DFT results

We ran DFT-PBE on CdZrH6 in R-3m, No. 166 (remark: doubtful: it includes the strain energy of another functional's geometry) and found that its E_form is 0.02 eV per atom. When ordered HfPtS3.5Se0.5 in Cm, No. 8 is calculated with DFT-PBE, the calculated minimum direct energy gap is 0.891 eV. We ran rev-vdW-DF2 on Mo4SeTe7 in Pm and found that its average of the 6 shortest interatomic distances from the Mo site is 2.708 angstrom. We ran rev-vdW-DF2 on CoNiI4 in C2/m, No. 12 ((100) biaxial strain, ε = +2%) and found that its average DOS within approximately ±0.2 eV of the Fermi level is 0.775 states/eV per atom, its spin polarization around the Fermi energy is 43.61 %, its highest spin moment of any atom is 1.120 μB, its E_strain is 5.962 meV atom⁻¹ and its mean in-plane stress σ∥ (positive = tensile) is 1.731 GPa. We ran WC on ScZrH4 in R-3m, No. 166 (fixed ScTiH4 cell) and found that its average DOS within approximately ±0.2 eV of the Fermi level is 0.216 states/eV per atom. When ordered Hf0.5Zr0.25Ti0.25N in P2/m, No. 10 ((100) biaxial strain, ε = +1%) is calculated with DFT-PBEsol, the mean atomic volume is 11.2 Å³ per atom. When Mo3Mn2FeB in Fd-3m, No. 227 is calculated with DFT-PBE, the calculated lowest unoccupied minus highest occupied band energy on the Brillouin-zone sampling grid (can exceed the band gap, 0 if smaller than 0.1 eV) is 0.00 eV. When InGaO3 (β-Ga2O3 type, C2/m) is measured, the band gap is 3.3 eV (approximate). We ran HSEsol on InGaO3 in R32 and found that its calculated band gap is 3.24 eV. When Pd2GeSi in C222 is calculated with SevenNet-l3i5 (machine-learned potential) (remark: doubtful: it relaxed to a cell whose proportions differ from the given one's by over 8%), the E_form is -0.31 eV per atom. We ran DFT-PBEsol on ordered Hf0.25Zr0.75 in P6_3/mmc, No. 194 ((0001) biaxial strain, ε = +0.8%) (remark: doubtful) and found that its E_strain is 1.632 meV atom⁻¹. Experimentally, TiO2 (anatase, I41/amd) has an electron mass of 1 m_e (single crystal). We ran AM05 on TiO2(B) in C2/m and found that its conduction-band effective mass is 1.98 m_e. When SrB6 in Pm-3m, No. 221 is calculated with PET-OMAD-S (machine-learned potential) (remark: without LO-TO splitting), the highest Γ-point phonon frequency is 1184 cm-1. Measurements on TaNi2 (I4/mmm) at ambient pressure find a volume of 13.23 Å³/atom (diffraction). We ran WC on C11b TaNi2 (at 15 GPa) and found that its mean atomic volume is 12.2 Å³ per atom. When ordered Mg0.75Zn0.25F2 in Pmmm, No. 47 is calculated with SevenNet-l3i5+D3(BJ) (machine-learned potential), the incompressibility is 94 GPa. When CuCrVO4 in Imma, No. 74 is calculated with PBE+U, the highest spin moment of any atom is 3.660 μB. We ran DFT-PBEsol on CaZn2O3 in P3m1 and found that its directionally averaged hole effective mass (harmonic mean) is 1.026 m_e.